Simulation summary

* Cd3Hg2Te5 in R3m: WC (remark: doubtful: the gap is so narrow that the bands may be crossed or inverted) calculated E_gap 0.10 eV
* MoO12Sc6 in R-3: PET-OMat-S (machine-learned potential) (remark: without LO-TO splitting) highest optical phonon frequency at Γ 750 cm^-1
* Gd2CN2O2 in P-3m1, +0.75% biaxial strain in the (0001) plane: r²SCAN mean atomic volume 14.7 A^3/atom
* C2In2TaTi3 in P3m1: GGA-PBEsol (remark: without LO-TO splitting) highest optical phonon frequency at Γ 667 cm^-1
* CuH3K in I4/mmm: MS1 ΔH_f -0.04 eV/atom
* CoNbSi2Zr in I-4m2: GGA-PBEsol lowest ω_opt(Γ) (< 0 if imaginary) 107.1 cm^-1
* Ag2YGaGeO6 in C2, on the lattice of Ag2InGaGeO6: GGA-PBEsol 50th-percentile optical transition energy 7.139 eV
* Ba2MnMoO6 in Fm-3m: GGA-PBEsol (remark: doubtful) highest spin moment of any atom 3.603 μB [measured: ordered moment = 4.04 μB (cubic rock-salt-ordered double perovskite, powder, for Mn, neutron diffraction)]
* A15 V3Pb in Pm-3n: GGA-PBEsol ΔH_f 0.20 eV/atom
* AlLuO3 in R3m, at the lattice parameters of BiAlO3: HSE calculated E_gap 5.02 eV
* Pd2Si4TiZr in Pm, -0.75% equibiaxial strain in (001): r2SCAN+rVV10 average DOS within approximately ±0.2 eV of the Fermi level 0.388 states/eV per atom
* Al4Bi3N in Amm2, P = 4 GPa: GGA-PBEsol mass per unit volume 7.605 g/cm³, mean nearest-neighbour distance 2.424 Å, mean bond length between the Bi site and its 4 nearest neighbours 3.031 Å
* AgCu3S4Se2Sn2 in P1: HSE calculated lowest direct band-gap energy E_dir 0.658 eV
* BaLa2O4 in Cmcm, +1.5% uniaxial strain along [100]: HSE calculated lowest direct band-gap energy E_dir 3.939 eV
* Br3ClGeRb2 in Immm: PET-OMAD-S (machine-learned potential) bulk modulus B_0 19 GPa
* Sb2Se2Te in R-3m, -2% uniaxial strain along [0001]: TASK calculated E_gap 0.76 eV
* N2O2Pt in R-3m, +1.2% uniaxial deformation along [1-100]: HSE06+D3(BJ) strong-absorption onset (α = 10 μm⁻¹) 3.854 eV, reflectance at 589 nm 14.68 %, index of refraction n for 589 nm light 2.242, extinction coefficient κ (λ = 589 nm) 0.000, index of refraction n for 193 nm light 1.644, extinction coefficient κ (λ = 193 nm) 1.504
* Cd5MgTe7Zn in R3m, +2% uniaxial deformation along [11-20]: GGA-PBEsol mean atomic volume 33.4 A^3/atom
* C14H14Cl2N2O4Pt in C2/c: r2SCAN+D3(BJ) mean atomic volume 10.7 A^3/atom [measured: volume = 10.99 Å³/atom (150 K, diffraction)]
* CCrN2V2 in I4/mmm: v2-sregTM (remark: not the ground state) magnetic moment per atom 0.19 Bohr magnetons per atom
* C6H14O5 in C2, P = 3 GPa: r2SCAN+D3(BJ) lowest ω_opt(Γ) (< 0 if imaginary) 72.43 cm^-1
* Ag3AuHg8Ti4 in I4/mmm: GGA-PBEsol mean atomic volume 18.8 A^3/atom
* Hg2SeTe in C2: SCAN+rVV10 (remark: doubtful: it includes the strain energy of another functional's geometry) configurational energy (I-42m ordering taken as zero) 0.931 meV atom⁻¹
* Chevrel-phase Mo6NpSe8, +1% equibiaxial strain in (0001): GGA-PBEsol magnetic moment per atom 0.22 Bohr magnetons per atom
* Ba2CoCuN2 in Pmmm: PET-OMat-S (machine-learned potential) mean atomic volume 19.4 A^3/atom
* Al5S4Se in Immm, at the lattice parameters of Sc5SeS4: GGA-PBEsol bulk modulus B_0 72 GPa
* α-CF4 in C2/c, P = 8 GPa: HSE06+D3 mean atomic volume 9.5 A^3/atom [measured: CF4 (C2/c) at ambient pressure: volume = 13.32 Å³/atom (diffraction)]
* Cu3Au-type GeMn3: PBEsol+SOC average DOS within approximately ±0.2 eV of the Fermi level 1.183 states/eV per atom, highest spin moment of any atom 2.356 μB, magnitude of the largest atomic orbital magnetic moment 0.016 μB [measured: ordered moment = 0.87 μB (powder, for Mn, saturation magnetisation per Mn)]
* HfNi2Si2 in I4/mmm, under uniaxial strain of +1% in the [110] direction, other dimensions fixed: HSE calculated E_gap 0.00 eV
* PS2 in P-3m1: rev-vdW-DF2 ΔH_f -0.15 eV/atom
* AuMn5Pt4 in P4/mmm, ↑↓↑↓ spin stacking of (100) planes: HSE average DOS within approximately ±0.4 eV of the Fermi level 0.239 states/eV per atom, highest spin moment of any atom 4.361 μB
* C16H22O8 in P-1, P = 1 GPa: r2SCAN+D3(BJ) (remark: doubtful) electron effective mass m* 8.87 m_e